Zn4O3S (I-42m) | HISS | band gap calculated with HISS 3.12 eV | calculated excess of the smallest direct bandgap over the fundamental bandgap at the HISS level 0.00 eV
Li₂CaMg₂ON₂ (R-3m, #166) | HISS | band gap calculated with HISS 4.12 eV | calculated excess of the smallest direct bandgap over the fundamental bandgap at the HISS level 0.00 eV
Sr₂As₇I (P2₁3, #198) | HISS | band gap calculated with HISS 2.41 eV | calculated excess of the smallest direct bandgap over the fundamental bandgap at the HISS level 0.03 eV
Cd₁₇Al₂Si₆O₃₂ (P-1, #2) | HISS | band gap calculated with HISS 3.83 eV | calculated excess of the smallest direct bandgap over the fundamental bandgap at the HISS level 0.00 eV
Tl₂GeO₃ (Pnma, #62) | HISS | band gap calculated with HISS 3.70 eV | calculated excess of the smallest direct bandgap over the fundamental bandgap at the HISS level 0.12 eV
Mg₂ZnO₃ (I4/mmm, #139) | HISS | band gap calculated with HISS 5.40 eV | calculated excess of the smallest direct bandgap over the fundamental bandgap at the HISS level 0.97 eV
Li2Mg30Zn8O39 (P4/mmm) | HISS | band gap calculated with HISS 3.35 eV | calculated excess of the smallest direct bandgap over the fundamental bandgap at the HISS level 0.86 eV
La3BiO2S4 (P21/m) | HISS | band gap calculated with HISS 2.71 eV | calculated excess of the smallest direct bandgap over the fundamental bandgap at the HISS level 0.20 eV
CuAlSi₂P₄ (Pc, #7) | HISS | band gap calculated with HISS 2.12 eV | calculated excess of the smallest direct bandgap over the fundamental bandgap at the HISS level 0.12 eV
CdAs₂O₆ (P6₃/mcm, #193) | HISS | band gap calculated with HISS 5.36 eV | calculated excess of the smallest direct bandgap over the fundamental bandgap at the HISS level 0.04 eV
Na₃Cd₂SbO₆ (C2/m, #12) | HISS | band gap calculated with HISS 4.09 eV | calculated excess of the smallest direct bandgap over the fundamental bandgap at the HISS level 0.13 eV
CuGaSi₂P₄ (I-4, #82) | HISS | band gap calculated with HISS 1.92 eV | calculated excess of the smallest direct bandgap over the fundamental bandgap at the HISS level 0.00 eV
Na₃B₃C₂₀ (Pm-3n, #223) | HISS | band gap calculated with HISS 4.83 eV | calculated excess of the smallest direct bandgap over the fundamental bandgap at the HISS level 0.03 eV
ZnAl₂S₄ (I-4, #82) | HISS | band gap calculated with HISS 4.74 eV | calculated excess of the smallest direct bandgap over the fundamental bandgap at the HISS level 0.03 eV; vs measured: ZnAl2S4 (layered hexagonal): band gap 4.36 eV
Li₂SiSe₂S (Cmc2₁, #36) | HISS | band gap calculated with HISS 3.74 eV | calculated excess of the smallest direct bandgap over the fundamental bandgap at the HISS level 0.22 eV
Ba₄AgGa₅Se₁₂ (P-4, #81) | HISS | band gap calculated with HISS 3.14 eV | calculated excess of the smallest direct bandgap over the fundamental bandgap at the HISS level 0.00 eV
Mg₃SbN (Pm-3m, #221) | HISS | band gap calculated with HISS 1.79 eV | calculated excess of the smallest direct bandgap over the fundamental bandgap at the HISS level 0.04 eV; vs measured: Mg3SbN (Pm-3m): smallest direct gap 1.3 eV (film, 295 K, optical absorption onset)
B₃ON₂F (Pnma, #62) | HISS | band gap calculated with HISS 7.21 eV | calculated excess of the smallest direct bandgap over the fundamental bandgap at the HISS level 0.25 eV